Compound & Symmetry & Case & Theory & Volume [Å³/atom] & lab value \\
\hline
Sn2S3Se & P3m1 & - & rev-vdW-DF2 & 23.9 & - \\
BSi6V10 & P-31m & - & PBE & 12.6 & - \\
Ge2O8SiSn & Immm & - & SevenNet-0 (machine-learned potential) & 10.0 & - \\
wurtzite aluminum nitride & - & (0001)-plane biaxial strain: +1.5% & SevenNet-l3i5 (machine-learned potential) & 10.8 & unstrained AlN (P63mc): volume 10.43 Å³/atom (diffraction) \\
Hg5S3SeTe & R3m & (0001)-plane biaxial strain: -3% & PBEsol & 27.0 & - \\
bct tin & I4/mmm & uniaxial strain ε = -3.6% along [100] & AM05 & 26.0 & unstrained Sn (I4/mmm): volume 29.51 Å³/atom (diffraction) \\
cobalt(II) selenide (CoSe) & P6_3/mmc & under 2 GPa pressure & LDA & 13.6 & CoSe (P63/mmc) at ambient pressure: volume 15.12 Å³/atom (diffraction) \\
GeHf2O8Sn & Immm & under 10 GPa pressure & r2SCAN & 11.2 & - \\
InGa3Al2P2As4 & P1 & P1 order with 50% unlike pairs & r2SCAN & 22.8 & - \\
GeMg2O6Ti & R3 & (0001)-plane biaxial strain: +0.5% & MACE-MPA-0 (machine-learned potential) & 10.4 & - \\
In4P3Sb & P-43m & - & GFN1-xTB (tight binding) & 28.2 & - \\
K2NiF4-type dicalcium silicate & I4/mmm & (110)-plane biaxial strain: +2% & PBEsol & 10.9 & unstrained Ca2SiO4 (P21/c): volume 12.32 Å³/atom (diffraction) \\